We ran rVV10 on ScSbSe3 (space group P21/m) (-2% uniaxial strain along [100]) and found that its softest optical mode frequency at q = 0 (negative if unstable) is 48.55 cm⁻¹.
We ran r2SCAN on Ru4GeSi (space group P4/mmm) and found that its ρλ along the c-axis is 5.873 10⁻¹⁶ Ω m².
We ran HSE06 on Ba2SrMoO6 (space group Fm-3m) and found that its calculated minimum direct band gap is 3.577 eV.
When WMoO6 (space group R3m) (-1% uniaxial strain along [0001]) is calculated with PET-MAD-S 1.6 (machine-learned potential) (remark: without LO-TO splitting), the ω_max(Γ) is 1035 cm⁻¹.
When LaZnGe (space group P-6m2) is calculated with HSE06, the calculated band-gap energy is 0.00 eV.
We ran TM on hexagonal HfB2 (+3% uniaxial strain along [11-20], other dimensions held) and found that its average DOS within approximately ±0.2 eV of the Fermi level is 0.099 states/eV per atom, its energy relative to the unstrained structure is 16.30 meV per atom and its uniaxial stress (tension positive) is 17.46 GPa.
When Mg2Cd3S3Se2 (space group R3m) is calculated with BLYP, the bulk modulus is 50 GPa.
When NbIr (space group P4/mmm) is calculated with PET-OMAD-S (machine-learned potential), the cell volume per atom is 15.6 A^3/atom. In experiments on it, the volume is 15.67 Å³/atom (diffraction).